First-principles data

Compound, Space group, System, Method, Remark, Result, observed
tetragonal Ag₂GaBO₄, "I4̄, tetragonal", "ε_biax = +1.5% in the (001) plane, all other strains zero", MACE-MPA-0+D3(BJ) (machine-learned potential), without LO-TO splitting, highest optical phonon frequency at Γ 814 cm-1, -
InAl4AsSb4, R3m, -, DFT (r2SCAN), without LO-TO splitting, highest optical phonon frequency at Γ 354 cm-1, -
Y2Ge2O7, C2/m, +1% biaxial strain in the (001) plane, PBEsol+SOC, -, "strain energy 1.500 meV/atom; average in-plane normal stress (+ tensile, − compressive) 1.702 GPa", -
tetragonal Fr₂PI₅, "I4mm, tetragonal", -, PBE0, -, bulk modulus B 7 GPa, -
cubic Ir-Rh compound IrRh₇, "Fm3̄m, cubic", -, hybrid DFT (HSE06), without LO-TO splitting, highest optical phonon frequency at Γ 244 cm-1, -
orthorhombic Sn₂C₃Si₃, "Cmm2, orthorhombic", -, DFT (r2SCAN), -, volume per atom 15.9 Å³/atom, -
Ga6PAs5, P-4m2, -, hybrid DFT (HSE06), -, computed E_g 1.60 eV, -
trigonal Pb₄Cd₂Se₅Te, "P3̄m1, trigonal", -, WC, -, volume per atom 27.0 Å³/atom, -
orthorhombic W-Ta compound W₂Ta, "Cmcm, orthorhombic", -, hybrid DFT (HSE06), -, density of states N(E) averaged over approximately E_F ± 0.2 eV 0.368 states/eV per atom, -
orthorhombic Zn₅S₃SeTe, "Imm2, orthorhombic", -, DFT (PBEsol), -, arithmetic mean of the Voigt and Reuss shear moduli 30.37 GPa; isotropic Young's modulus in the Voigt–Reuss–Hill (VRH) scheme 79.41 GPa; Poisson's ratio from the Hill-averaged bulk and shear moduli 0.307; longitudinal sound velocity v_l (polycrystalline) 4.729 km s⁻¹; v_t (polycrystal) 2.495 km s⁻¹, -
C40 vanadium disilicide, "P6₂22, hexagonal", -, PET-MAD-S 1.6 (machine-learned potential), without LO-TO splitting, highest optical phonon frequency at Γ 436 cm-1, -
tetragonal Sr-Ca-Ga compound SrCa₂Ga, "P4mm, tetragonal", -, DFT (PBEsol), -, density of states N(E) averaged over approximately E_F ± 0.2 eV 0.841 states/eV per atom; average Fermi velocity 3.357 10⁵ m/s; arithmetic mean of the Voigt and Reuss shear moduli 14.45 GPa; isotropic Young's modulus in the Voigt–Reuss–Hill (VRH) scheme 35.89 GPa; C11 45.09 GPa; C12 10.29 GPa, -
SrMgCu2Hg2, P-3m1, -, DFT (PBEsol), -, density of states N(E) averaged over approximately E_F ± 0.2 eV 0.411 states/eV per atom; arithmetic mean of the Voigt and Reuss shear moduli 22.53 GPa; isotropic Young's modulus in the Voigt–Reuss–Hill (VRH) scheme 59.98 GPa; C11 113.2 GPa; C12 67.26 GPa; C13 32.23 GPa, -
tetragonal NaLiRaSnSe₄, "I4̄, tetragonal", +1.2% strain applied along the [001] axis, r2SCAN+D3(BJ)+SOC, -, computed E_g^dir 2.393 eV, -
Cu2ZnGeTe4, I-4, "+2% uniaxial strain along [100], other dimensions held", DFT (PBEsol), without LO-TO splitting, highest optical phonon frequency at Γ 206 cm-1, -
SrBa2Zn2Ga2, R-3m, -, DFT (r2SCAN), -, theoretical density 4.415 g/cm³; mean distance to the closest neighbouring atom 2.943 Å; cell parameter a 4.519 Å; c 40.35 Å; ⟨d⟩ from the Ba site to its 10 NNs 3.849 Å, -
Ta3NbAl4, Pm, -, DFT (r2SCAN), without LO-TO splitting, highest optical phonon frequency at Γ 353 cm-1, -
tetragonal GaAl₄N₂P₃, "I4̄m2, tetragonal", ε_biax = +0.8% in the (001) plane, HISS+SOC, -, volume per atom 15.6 Å³/atom, -
triclinic CaMgTl₂Br₃Cl₃, "P1, triclinic", -, evGW@r2SCAN, "doubtful: the cells may differ in a second way, such as a distortion that only some of them made, so their differences needn't come from the stated change", computed E_g 6.15 eV, -
half-Heusler TiPtGe, F-43m, -, DFT (r2SCAN), -, cell parameter a 5.950 Å; theoretical density 9.953 g/cm³; mean distance to the closest neighbouring atom 2.576 Å; distance from germanium to the closest atom in its first coordination shell 2.576 Å; maximum distance from Ge to its first-shell neighbors 2.576 Å, "a = 5.935 Å (powder, diffraction)"
rhombohedral La-Rh-Ni compound La₂Rh₃Ni, "R3̄m, rhombohedral", -, HISS+SOC, -, density of states N(E) averaged over approximately E_F ± 0.2 eV 0.423 states/eV per atom, -
rhombohedral Zr-Fe-Co compound ZrFe₄Co, "R3m, rhombohedral", -, DFT (PBEsol), -, volume per atom 12.6 Å³/atom, -
BaIrNiGa, R3m, -, hybrid DFT (HSE06), -, formation enthalpy -0.33 eV atom⁻¹, -
tetragonal Al-Ag compound AlAg₂, "I4/mmm, tetragonal", -, PET-OMAD-S (machine-learned potential), -, volume per atom 16.0 Å³/atom, -